crystal & symmetry & system & functional & calculated minimum direct energy gap [eV] & measured \\
\hline
ordered Mg0.5Cd0.5S & P3m1 & uniaxial [0001] strain of -1.5% & PBE+D3(BJ) & 2.046 & - \\
3R-copper indium oxide & - & pressurized to 6 GPa & DFT (LDA) & 0.899 & - \\
fluorite ceric oxide & - & under biaxial strain of -1.5% in the (001) plane & DFT-PBEsol & 2.099 & unstrained CeO2 (cubic fluorite, Fm-3m): smallest direct gap 3.27 eV (powder, UV-vis absorption) \\
antifluorite disodium selenide & Fm-3m & under biaxial strain of +2% in the (110) plane & DFT (r2SCAN) & 2.516 & - \\
Al3AsSb2 & P3m1 & uniaxial [0001] strain of -1.5% & HSE06@PBE & 1.056 & - \\
AlGa2InAs4 & P-42m & - & HSE06@PBE & 1.186 & - \\
ordered AlSe0.5S0.5 & R3m & - & HSE06@PBE & 3.166 & - \\
rocksalt rubidium chloride & Fm-3m & pressurized to 0.5 GPa & GW (G₀W₀@LDA) & 7.910 & RbCl (Fm-3m) at ambient pressure: band gap 8.3 eV \\